## trigonal NaRbNbSe₂ (P3m1, no. 156)
DFT (PBE) results
volumetric mass density: 4.228 g/cm^3
mean nearest-neighbour distance: 2.855 Å
unit-cell edge length a: 3.775 Å
lattice constant c: 11.43 Å
⟨dNN⟩ (Rb site, 3-fold coordination): 3.278 Å

## 4H-ZnS (P63mc), started as P63mc (form 1)
DFT (PBE) results
cell volume per atom: 20.2 Å3/atom
measured: volume = 19.81 Å³/atom (4-layer polytype, diffraction)

## tetragonal NbNi₄ (I4/m, no. 87)
r2SCAN meta-GGA results
remark: doubtful: it includes the strain energy of another functional's geometry
E_form: -0.18 eV atom⁻¹

## tetragonal SrCaTi₂O₆ (I-42m, no. 121), sheared by +4.5% between the [100] and [001] axes
vdW-DF2 results
electron effective mass m*: 0.87 m_e